According to PW91, Sc substituting for Ba in Ba2ZrSnO6 in P4/mmm (1 in 6) (remark: doubtful: it includes the strain energy of another functional's geometry) has a substitution energy E_sub of 1.38 eV.
At the SevenNet-l3i5 (machine-learned potential) level, Na₂ZnHfO₄ in No. 12 shows a formation energy from the elements of -2.29 eV/atom.
According to SevenNet-0 (machine-learned potential), a sheet of BiSbS2I2 in Pmn21 (1 layer) (remark: doubtful: it includes the strain energy of another functional's geometry) has a formation energy from the elements of -0.43 eV/atom.
At the r2SCAN meta-GGA level, the neutral Mo vacancy (V_Mo) in MoReS₂Te₂ in No. 44 (cell size N_atoms = 24) shows a near-Fermi-level density of states (DOS, window half-width ≈ 0.4 eV) of 0.401 states/eV per atom.
At the GGA-PBE level, the neutral Al vacancy (V_Al) (site 1 of 2) in MgAl₃B₈ in No. 47 (48-atom cell, μi = μi(pure element)) (remark: doubtful: it includes the strain energy of another functional's geometry) shows an E_f of 0.65 eV.
According to PET-OMat-S (machine-learned potential), substitutional Si on the Al site (Si_Al) in B1 AlN (1 out of 27) has a substitution energy E_sub of 1.80 eV.
At the GGA-PBE level, a WMo₆(112̄0) slab in No. 148 (5.9 Å thin film) shows a work function φ of 3.91 eV.
At the rVV10 level, a sheet of SnSb2Te4 in R-3m (1 layer) shows an avg. NN distance rNN of 3.098 Å, a vertical distance between the top and bottom atoms of 11.27 Å and a unit-cell edge length a of 4.385 Å.
At the BLYP+D3 level, substitutional Ge on the Ga site (Ge_Ga) (next to 1 Ga and 3 Se) in Ga₂SeS in No. 187 (1 out of 16) (remark: doubtful: the moment doesn't fit the electron count, so bands are partly filled on this k-mesh) shows a total spin moment ms of the cell of 0.562 μ_B and a largest single-site spin moment (m_max) of 0.102 μ_B.
According to GGA-PBEsol, Cr₂SbTe in No. 187 has a net magnetic moment μ of 1.51 μB per atom.
In experiments on TiNiSi (Pnma), the volume is 13.19 Å³/atom (diffraction). At the GGA-PBEsol level, E-phase TiNiSi shows an average volume per atom of 12.8 Å^3/atom.
At the PBEsol+D3 level, Ga₂AlPAs₂ in No. 44 shows a hole conductivity effective mass (directional harmonic mean) of 0.178 m0.